Simulation summary

Compound	Space group	Case	Theory	Remark	Theoretical E<sub>gap</sub> [eV]	experimental value
hexagonal Ta<sub>2</sub>NbC<sub>3</sub>	No. 187	under uniaxial strain of -3% in the [0001] direction, other dimensions fixed	r2SCAN+rVV10	-	0.00	-
rhombohedral Fe<sub>2</sub>Pt	No. 155	using the Ru<sub>2</sub>Pt cell parameters	PBEsol	-	0.00	-
monoclinic WGeSi<sub>2</sub>O<sub>8</sub>	No. 6	-	r²SCAN	-	0.00	-
MgGeN2	P3m1	at 6 GPa	GW (G0W0@PBE)	-	1.64	MgGeN2 (Pna21): band gap = 4.28 eV (film, optical transmittance)
SnGe3Te4	C2/m	-3.6% uniaxial strain along [100], other dimensions held	r²SCAN	-	0.00	-
wurtzite GaAs	P63mc	-	PBEsol	-	0.41	GaAs (cubic, F-43m): band gap = 1.4 eV (298 K)
BiSbSeTe2	R3m	at 3 GPa	HSE06@PBE	doubtful: the gap is so narrow that the bands may be crossed or inverted	0.03	-
alpha-quartz SiO2	P3221	-2% biaxial strain in the (0001) plane	PBE	-	5.77	unstrained SiO2 (quartz, P3121): band gap = 9.0 eV (approximate)
hexagonal ordered W<sub>0.25</sub>Mo<sub>0.75</sub>Se<sub>2</sub>	No. 187	-	LDA	-	0.80	-
CdZnMo2O8	P2	+1.6% biaxial strain in the (100) plane, other dimensions held	PBEsol	-	2.28	-
monoclinic LiVO<sub>3</sub>	No. 15	-	PBE	-	3.06	band gap = 3.1 eV (powder, 295 K, diffuse reflectance)
Li4CoF7	F-43m	+1.5% biaxial strain in the (001) plane	PBE	doubtful: the cells may differ in a second way, such as a distortion that only some of them made, so their differences needn't come from the stated change	0.19	-